First-principles data

Compound & Space group & System & experiment & Method & Remark & Result \\
\hline
triclinic Au$_{2}$HPS$_{4}$ & P1, triclinic & (001) plane strained biaxially by +2% & - & r²SCAN & without LO-TO splitting & maximum zone-center phonon frequency (no LO-TO splitting) 2606 cm-1 \\
ZnSiSO2 & Pmc21 & at 4 GPa & - & DFT-LDA & - & calculated lowest direct band-gap energy E$_{dir}$ 1.837 eV \\
HfTiPd2Cu2Al2 & P-4m2 & - & - & MS-PBEl & - & calculated energy band gap 0.00 eV \\
orthorhombic InS & Pnnm, orthorhombic & (001) plane strained biaxially by +1.6% & - & r²SCAN & - & longest center-to-vertex distance in the S coordination polyhedron 2.556 Å; out-of-plane strain ε$_{⊥}$ for the (001) orientation -0.476 % \\
tetragonal Cs$_{2}$PoI$_{6}$ & I4/m, tetragonal & - & Cs2PoI6 (Fm-3m): volume 45.52 Å³/atom (diffraction) & GGA-PBEsol & - & average volume per atom 44.7 Å^3/atom \\
hexagonal TaNb$_{5}$N$_{6}$ & P-62m, hexagonal & - & - & PET-OMat-S (machine-learned potential) & - & enthalpy of formation -1.08 eV per atom \\
tetragonal Ti$_{3}$NbW$_{2}$Al$_{2}$ & I4mm, tetragonal & - & - & rMS-RPBEl & - & density of states N(E) averaged over approximately E$_{F}$ ± 0.4 eV 0.598 states/eV per atom; energy relative to the composition-weighted average of Ti$_{2}$WAl and Nb$_{2}$WAl in their P4/mmm forms -17.13 meV atom⁻¹ \\
hexagonal ordered LiBaP$_{0.5}$As$_{0.5}$ & P-6m2, hexagonal & - & - & HSE & doubtful: it includes the strain energy of another functional's geometry & enthalpy of formation -1.09 eV per atom \\